Computed values

[PBE+D3(BJ)] rhombohedral BiScSe2Te [R3m] (remark: without LO-TO splitting): highest-frequency Γ mode without LO–TO splitting = 246 1/cm
[PET-OMat-S (machine-learned potential)] monoclinic SrGe2SiS5 [Cm]: mean atomic volume = 22.9 Å³ per atom
[DFT (PBEsol)] orthorhombic PbMg [Pmma], +1.5% equibiaxial strain in (001): lattice constant a = 5.414 angstrom, b = 3.598 angstrom, c-axis lattice parameter = 5.272 angstrom, volumetric mass density = 7.488 g cm⁻³, average nearest-neighbour interatomic distance = 3.190 angstrom, minimum first-shell coordination distance d_min of Mg = 3.190 angstrom
[PBE+D3(BJ)] tetradymite-type Sb2SeTe2, (0001)-plane biaxial strain: +1.6%, cell clamped out of plane: wavenumber of the lowest-lying optical phonon at the Brillouin zone centre (negative if imaginary) = 46.92 1/cm
[DFT (PBEsol)] α-cristobalite SiO2 [P41212], +2% equibiaxial strain in (100): elastic strain energy = 0.751 meV per atom, avg. in-plane stress (+ = tension) = 0.739 GPa
[PBEsol+D4] rock-salt CaO [Fm-3m], +3% equibiaxial strain in (001): calculated smallest direct gap = 3.906 eV; vs expt.: unstrained CaO (NaCl structure, Fm-3m): smallest direct gap = 6.88 eV (2 K, at X)
[GLLB-SC] tetragonal TiSrO3 [P4mm], constrained to the BaTiO3 lattice: calculated bandgap = 3.89 eV; vs expt.: unstrained TiSrO3 (cubic perovskite, Pm-3m): band gap = 3.3 eV (indirect, approximate)
[DFT (PBE)] cubic WCoSr2S6 [Fm-3m], 2 GPa: net magnetic moment μ = 0.12 μB per atom
[SevenNet-l3i5+D3(BJ) (machine-learned potential)] orthorhombic GaInPAs [Pmm2], uniaxial ε_[010] = +2.4%, ε_⊥ = 0 (remark: without LO-TO splitting): highest-frequency Γ mode without LO–TO splitting = 331 1/cm
[DFT (PBE)] BaYAgCuO5 [P4mm], -1% biaxial strain in the (001) plane (remark: doubtful): electronic DOS in a window of about ±0.2 eV centered on the Fermi energy = 0.458 states/eV per atom
[DFT (PBEsol)] trigonal ordered ZnS0.5Se0.5 [P3m1], -1% equibiaxial strain in (0001): calculated bandgap = 1.29 eV
[PW91] trigonal BiV6N2 [P312]: electronic DOS in a window of about ±0.2 eV centered on the Fermi energy = 0.960 states/eV per atom
[rev-vdW-DF2] trigonal AlSb2PTe5 [P-3m1], P-3m1 ordering, 0% unlike pairs: electronic DOS in a window of about ±0.4 eV centered on the Fermi energy = 0.472 states/eV per atom, energy per atom referenced to the P3m1 atomic arrangement = 0.990 meV per atom
[DFT (PBE)] cubic Mn2CoFe [F-43m], +1% equibiaxial strain in (111): electronic DOS in a window of about ±0.2 eV centered on the Fermi energy = 1.010 states/eV per atom, avg. Fermi velocity v_F = 1.776 10⁵ m/s, spin polarisation in the vicinity of the Fermi level = 67.92 %, maximum spin magnetic moment on a single atom = 2.615 Bohr magnetons, elastic strain energy = 2.824 meV per atom, avg. in-plane stress (+ = tension) = 3.954 GPa
[DFT (LDA)] HfZrC2 [P4/mmm], +0.5% uniaxial strain along [001]: electronic DOS in a window of about ±0.2 eV centered on the Fermi energy = 0.146 states/eV per atom
[PET-OMat-S (machine-learned potential)] cubic FeVP [F-43m]: longitudinal wave speed c_L in a polycrystal = 7.795 km s⁻¹, polycrystalline shear wave velocity = 4.479 km s⁻¹, elastic-constant Debye temperature T_D = 636.1 K
[B3LYP] trigonal ordered Sc0.5In0.5N [P3m1]: calculated bandgap = 2.95 eV
[DFT (PBE)] tetragonal MoRe2O9 [P4/mmm], -1% uniaxial strain parallel to [110]: lattice constant a = 3.793 angstrom, c-axis lattice parameter = 11.41 angstrom, volumetric mass density = 6.192 g cm⁻³, average nearest-neighbour interatomic distance = 1.889 angstrom, minimum first-shell coordination distance d_min of Re = 1.871 angstrom, d_max from Re to its first coordination shell = 1.904 angstrom
[RPBE] hexagonal Ag3Co [P-6m2], -1% equibiaxial strain in (0001): calculated bandgap = 0.00 eV
[DFT (PBEsol)] orthorhombic NiFeB2 [Amm2], +1% equibiaxial strain in (001): lattice constant a = 3.020 angstrom, b = 2.884 angstrom, c-axis lattice parameter = 7.219 angstrom, volumetric mass density = 7.192 g cm⁻³, average nearest-neighbour interatomic distance = 1.948 angstrom, minimum first-shell coordination distance d_min of Fe = 2.077 angstrom
[MACE-MPA-0 (machine-learned potential)] Ag2AuSn [Pm]: bulk modulus B = 72 GPa
[rigid-ion Morse (force field)] orthorhombic TiSiO4 [Cmmm], -0.8% equibiaxial strain in (001): mean atomic volume = 9.3 Å³ per atom
[DFT (PBEsol)] rhombohedral Al2GaInO6 [R3], (0001)-plane biaxial strain: -3.6%, cell clamped out of plane: elastic strain energy = 49.24 meV per atom, avg. in-plane stress (+ = tension) = -23.80 GPa
[DFT (LDA)] cubic perovskite ZrSrO3: calculated smallest direct gap = 3.537 eV
[DFT (PBEsol)] tetragonal WCeBa2S6 [P4/mmm]: mean atomic volume = 24.9 Å³ per atom
[DFT (PBE)] gamma-TiCu [P4/nmm], -2% uniaxial strain along [001]: mean atomic volume = 14.4 Å³ per atom; vs expt.: unstrained TiCu (P4/nmm): volume = 14.22 Å³/atom (diffraction)
[DFT (PBEsol)] rhombohedral ordered PtS1.75Te0.25 [R3m]: volumetric mass density = 7.311 g cm⁻³, average nearest-neighbour interatomic distance = 2.394 angstrom, lattice constant a = 7.247 angstrom, c-axis lattice parameter = 16.96 angstrom, Pt-site bond length averaged over the 6 nearest neighbours = 2.415 angstrom
[GW (G0W0@PBE)] TlO4Cl [F-43m]: calculated bandgap = 7.05 eV
[DFT (PBEsol)] monoclinic ordered TiSi0.625Ge0.375 [Pm], +1% equibiaxial strain in (001): electronic DOS in a window of about ±0.4 eV centered on the Fermi energy = 0.605 states/eV per atom, elastic strain energy = 1.737 meV per atom, avg. in-plane stress (+ = tension) = 1.670 GPa
[DFT (PBEsol)] monoclinic CoPtGeSi [Pm], -1.5% equibiaxial strain in (100): electronic DOS in a window of about ±0.2 eV centered on the Fermi energy = 0.278 states/eV per atom, elastic strain energy = 5.142 meV per atom, avg. in-plane stress (+ = tension) = -3.832 GPa
[DFT (PBEsol)] monoclinic Cd3MgS2Se2 [Cm], -3% equibiaxial strain in (001): mean atomic volume = 25.3 Å³ per atom
[SevenNet-l3i5 (machine-learned potential)] K2TaNbO6 [C2]: formation energy from the elements = -2.49 eV/atom